First-principles data

formula  symmetry  case  functional  remark  highest zone-center phonon frequency [cm⁻¹]  measured
Mg$_{2}$PdO$_{4}$  Cmmm  -  PBEsol  without LO-TO splitting  596  -
Cd4ZnSeTe4  I-4m2  -2.25% biaxial strain in the (001) plane  HSE06  without LO-TO splitting  191  -
ZnTe  P6$_{3}$mc  under 2 GPa  r2SCAN  without LO-TO splitting  210  ZnTe (zinc blende, F-43m) at ambient pressure: highest zone-centre phonon = 177 cm⁻¹ (single crystal, 300 K, off-resonance Raman)
SnAlSe  P4/nmm  -  HSE06  without LO-TO splitting  181  -
Ir$_{5}$Pt  Cmmm  biaxial ε$_{∥}$ = +2%, (001) plane  PET-MAD-S 1.6 (machine-learned potential)  without LO-TO splitting  187  -
InAl$_{5}$As$_{3}$Bi$_{3}$  P3m1  -  PET-OMAD-S (machine-learned potential)  without LO-TO splitting  341  -
LaAuSb  P3m1  -  HSE06  without LO-TO splitting  166  -
HfZrO4  P-4m2  at 5 GPa  PBEsol  without LO-TO splitting  675  -
GaAl$_{2}$BP$_{4}$  R3m  biaxial ε$_{∥}$ = -2.4%, (0001) plane  r2SCAN  without LO-TO splitting  726  -
WCu$_{3}$  Pm-3m  cell parameters taken from WRu$_{3}$  PBEsol  without LO-TO splitting  141  -
Si$_{2}$Ge$_{3}$C  Imm2  -  PBEsol  without LO-TO splitting  644  -
LaReSi$_{2}$  Cmcm  cell parameters taken from LaMnSi$_{2}$  PBEsol  without LO-TO splitting  424  -
Ga$_{3}$In$_{2}$As$_{4}$Sb  Cm  -  r2SCAN  without LO-TO splitting  252  -
Hf$_{4}$RhCd  P4/mmm  -  PET-MAD-S 1.6 (machine-learned potential)  without LO-TO splitting  160  -
InAlCl6  C2  -  BEEF-vdW  without LO-TO splitting  347  -
Ta$_{3}$W$_{3}$N$_{4}$  P4mm  -  PBEsol  without LO-TO splitting  610  -